DFT results

RuCrO4 (#7) by PBE+U => a 4.451 Å, unit-cell parameter b 5.604 Å, c lattice constant 5.081 Å, angle β between the conventional lattice vectors a and c 91.20 °
cubic perovskite CsCdF3, -0.8% isotropic strain within the (001) plane by LDA => average volume per atom 16.7 Å^3/atom
Mn3NiSi2O8 (Imma) by r²SCAN => maximum atom-resolved spin moment 4.550 μB
MnP-type CrAs, -2.4% isotropic strain within the (100) plane by PET-OMat-S (machine-learned potential) => average volume per atom 14.8 Å^3/atom; vs experiment: unstrained CrAs (Pnma): volume = 15.57 Å³/atom (diffraction)
half-Heusler YNiBi (F-43m) by HSE06 => calculated E_g 0.33 eV
Cd4SeTe3 (P3m1), -1% biaxial strain in the (0001) plane by PBE (remark: doubtful: the gap is so narrow that the bands may be inverted) => harmonic mean of the directional hole effective masses 0.121 m_0
cubic perovskite AlLaO3, +3% strain along [110], no Poisson relaxation by PBEsol => harmonic mean of the directional hole effective masses 0.921 m_0, strain energy 11.03 meV/atom, uniaxial stress (tension positive) 11.03 GPa
MgIn2SnO6 (#187) by PBEsol (remark: doubtful) => mean density of states in a window of roughly ±0.2 eV centred on E_F 0.046 states/eV per atom
Ca2F3Cl (R3m), at 6 GPa by PBE => average volume per atom 15.8 Å^3/atom
AlZrCN (P4/mmm), +0.75% biaxial strain in the (001) plane by PET-OMAD-S (machine-learned potential) (remark: without LO-TO splitting) => ω_max(Γ) 590 cm^-1
LiMg2Mn3O8 (R3m), at 5 GPa by PBEsol => volume change -3.005 %
FePtAuNi (Pmmm), at 4 GPa by PBE => net magnetization 0.00 μB/atom
SiS2 (#137), using the GeS2 cell parameters by PET-MAD-S 1.6+D3(BJ) (machine-learned potential) => lowest zone-center optical phonon frequency (negative if imaginary) 38.56 cm^-1
Co3Ni2Si10 (#12) by PBE => mean density of states in a window of roughly ±0.4 eV centred on E_F 0.207 states/eV per atom
PtRu3 (#166), -1.5% uniaxial strain parallel to [1-100] by MACE-MPA-0 (machine-learned potential) => average volume per atom 14.3 Å^3/atom
Sr3Si2P4 (#15) by PBEsol => average volume per atom 24.4 Å^3/atom
Ti2VC2Si (#186) by PET-MAD-S 1.6 (machine-learned potential) => bulk modulus K 183 GPa
Cd4HgSe2Te3 (#44) by PBE => formation enthalpy -0.45 eV per atom
B2 CoAl (#221), (110)-plane biaxial strain: +1%, cell clamped out of plane by PBEsol => mean density of states in a window of roughly ±0.2 eV centred on E_F 0.469 states/eV per atom, mean carrier speed at the Fermi energy 3.012 10⁵ m/s
PbHfO3 (#87) by PBEsol => calculated E_g^dir 2.285 eV; vs experiment: PbHfO3 (perovskite, Pbam): band gap = 3.4 eV (optical measurement)
VAg3 (#221), -1% uniaxial strain parallel to [111] by LDA => mean density of states in a window of roughly ±0.2 eV centred on E_F 0.772 states/eV per atom, mean carrier speed at the Fermi energy 3.236 10⁵ m/s, spin polarisation of the electronic states near the Fermi level 32.03 %, maximum atom-resolved spin moment 2.620 μB
Zr3Si3N8 (#146) by revPBE (remark: doubtful: it includes the strain energy of another functional's geometry) => formation enthalpy -0.90 eV per atom
BiSbTe3 (#8) by PBEsol+D3 (remark: doubtful: the gap is so narrow that the bands may be crossed or inverted) => calculated E_g 0.10 eV
InN, +0.75% uniaxial strain parallel to [1-100] by LDA (remark: without LO-TO splitting) => ω_max(Γ) 579 cm^-1; vs experiment: InN (F-43m): highest zone-centre phonon = 457 cm⁻¹ (film, Raman scattering)